DFT results

When rhombohedral HgAl4P4Se in R3m is calculated with HSE06, the calculated minimum direct band gap is 2.29 eV and the calculated band gap in the presence of spin-orbit coupling is 1.67 eV.
We ran HSE06+D3 on Bi2WO6 in C2/m and found that its calculated minimum direct band gap is 3.40 eV, its calculated band gap in the presence of spin-orbit coupling is 3.09 eV, its ρ_calc is 9.61 g/cm^3 and its decomposition energy ΔEd (compound minus competing phases) is 22 meV per atom. As measured, Bi2WO6 (Pca21) has a density of 9.5 g/cm³.
We ran HSE06 on half-Heusler TmNiSb (remark: 4f levels left out) and found that its calculated minimum direct band gap is 1.55 eV and its calculated band gap in the presence of spin-orbit coupling is 0.39 eV. In the lab, TmNiSb (F-43m) shows a band gap of 0.26 eV (polycrystal, 97% dense, Arrhenius fit of the intrinsic resistivity above 750 K).
When P4S6 in P21/m is calculated with HSE06, the calculated minimum direct band gap is 3.10 eV.
We ran HSE06 on orthorhombic Na2VO3 in Pnma and found that its calculated minimum direct band gap is 3.66 eV.
We ran HSE06 on cubic lithium tetrafluoroantimonate in P2_13 and found that its calculated minimum direct band gap is 6.81 eV.
When rhombohedral Ac6IrO12 in R-3 is calculated with HSE06, the calculated minimum direct band gap is 2.22 eV and the calculated band gap in the presence of spin-orbit coupling is 1.94 eV.
We ran HSE06 on orthorhombic silver metagermanate in P2_12_12_1 and found that its calculated minimum direct band gap is 1.52 eV, its calculated band gap in the presence of spin-orbit coupling is 1.48 eV, its ρ_calc is 6.33 g/cm^3 and its decomposition energy ΔEd (compound minus competing phases) is 8 meV per atom. In experiments on Ag2GeO3 (phase not stated), the band gap is 1.8 eV.
When ordered spinel LiAl5O8 is calculated with HSE06, the calculated minimum direct band gap is 7.46 eV.
We ran HSE06 on Sb7O6F9 in Aem2 and found that its calculated minimum direct band gap is 4.06 eV and its calculated band gap in the presence of spin-orbit coupling is 4.01 eV.
We ran r2SCAN on tetragonal spinel Cu2GeO4 and found that its calculated minimum direct band gap is 1.60 eV and its calculated band gap in the presence of spin-orbit coupling is 1.58 eV.
We ran HSE06 on hexagonal SrIn2P2 in P6_3/mmc and found that its calculated minimum direct band gap is 0.97 eV, its ρ_calc is 4.79 g/cm^3 and its decomposition energy ΔEd (compound minus competing phases) is -61 meV per atom.
When rhombohedral CdGaPS in R3m is calculated with HSE06, the calculated minimum direct band gap is 2.14 eV and the calculated band gap in the presence of spin-orbit coupling is 2.11 eV.
When orthorhombic antimony(III) selenide in Pnma is calculated with HSE06+D3, the calculated minimum direct band gap is 1.36 eV, the calculated band gap in the presence of spin-orbit coupling is 1.23 eV, the ρ_calc is 6.22 g/cm^3 and the decomposition energy ΔEd (compound minus competing phases) is -53 meV per atom. Measurements on Sb2Se3 (Pnma) find a smallest direct gap of 1.17 eV (orthorhombic, 298 K), a band gap of 1.2 eV (orthorhombic, 0 K, approximate) and a density of 5.84 g/cm³ (orthorhombic).
We ran r2SCAN+rVV10 on NbSeS in R3m and found that its calculated minimum direct band gap is 0.33 eV.
When monoclinic TlLaP2S6 in P2_1/c is calculated with HSE06, the calculated minimum direct band gap is 3.73 eV, the calculated band gap in the presence of spin-orbit coupling is 3.58 eV, the ρ_calc is 3.92 g/cm^3 and the decomposition energy ΔEd (compound minus competing phases) is -17 meV per atom.
We ran HSE06 on PbGeS2 in P21/m and found that its calculated minimum direct band gap is 1.96 eV and its calculated band gap in the presence of spin-orbit coupling is 1.37 eV.
When orthorhombic disilicon dinitride oxide in Cmc2_1 is calculated with HSE06, the calculated minimum direct band gap is 6.61 eV.
We ran LDA on Lu2Ge2O7 in C2/m and found that its calculated minimum direct band gap is 3.90 eV and its calculated band gap in the presence of spin-orbit coupling is 3.77 eV.
We ran HSE06 on HfZrSeS5 in Pm and found that its calculated minimum direct band gap is 1.84 eV and its calculated band gap in the presence of spin-orbit coupling is 1.62 eV.
When monoclinic LiBeN in P2_1/c is calculated with HSE06, the calculated minimum direct band gap is 4.15 eV.
We ran HSE06 on rhombohedral Mn3WO6 in R-3 and found that its calculated minimum direct band gap is 3.04 eV, its ρ_calc is 6.21 g/cm^3 and its decomposition energy ΔEd (compound minus competing phases) is 18 meV per atom.
We ran HSE06 on HfSiO4 in F-43m and found that its calculated minimum direct band gap is 6.30 eV.
We ran HSE06 on rhombohedral Cd4ZnO5 in R3m and found that its calculated minimum direct band gap is 1.08 eV and its calculated band gap in the presence of spin-orbit coupling is 1.07 eV. Measurements on Cd0.8Zn0.2O (alloy, Fm-3m) find an optical gap of 2.52 eV (film, Optical gap).
When ilmenite-type ZnSnO3 in R-3 is calculated with HSE06, the calculated minimum direct band gap is 3.44 eV. As measured, ZnSnO3 (R-3) has a band gap of 3.7 eV (powder, optical absorption).
When tetragonal Al2AsP in P-4m2 is calculated with HSE06, the calculated minimum direct band gap is 2.13 eV, the calculated band gap in the presence of spin-orbit coupling is 1.82 eV, the ρ_calc is 3.06 g/cm^3 and the decomposition energy ΔEd (compound minus competing phases) is 8 meV per atom.
When cubic AcGaO3 in Pm-3m is calculated with HSE06, the calculated minimum direct band gap is 5.13 eV, the calculated band gap in the presence of spin-orbit coupling is 4.97 eV, the ρ_calc is 9.40 g/cm^3 and the decomposition energy ΔEd (compound minus competing phases) is -5 meV per atom.
We ran HSE06+D3 on monoclinic Sb4Te3Se3 in Cm and found that its calculated minimum direct band gap is 0.19 eV, its calculated band gap in the presence of spin-orbit coupling is 0.19 eV, its ρ_calc is 6.59 g/cm^3 and its decomposition energy ΔEd (compound minus competing phases) is 5 meV per atom. In experiments on Sb2Se1.5Te1.5 (alloy), the optical gap is 0.09 eV (optical properties).
When cadmium dolomite (MgCd(CO3)2) is calculated with HSE06, the calculated minimum direct band gap is 6.59 eV and the calculated band gap in the presence of spin-orbit coupling is 5.78 eV.
We ran HSE06 on monoclinic NaGeSbO5 in C2/c and found that its calculated minimum direct band gap is 4.16 eV, its calculated band gap in the presence of spin-orbit coupling is 4.16 eV, its ρ_calc is 4.97 g/cm^3 and its decomposition energy ΔEd (compound minus competing phases) is -23 meV per atom.
We ran HSE06+D3 on wurtsalt ZnZrN2 and found that its calculated minimum direct band gap is 3.98 eV, its calculated band gap in the presence of spin-orbit coupling is 3.26 eV, its ρ_calc is 6.44 g/cm^3 and its decomposition energy ΔEd (compound minus competing phases) is -40 meV per atom.
We ran HSE06 on SrLa4Si3O13 in P63 and found that its calculated minimum direct band gap is 6.47 eV and its calculated band gap in the presence of spin-orbit coupling is 6.47 eV.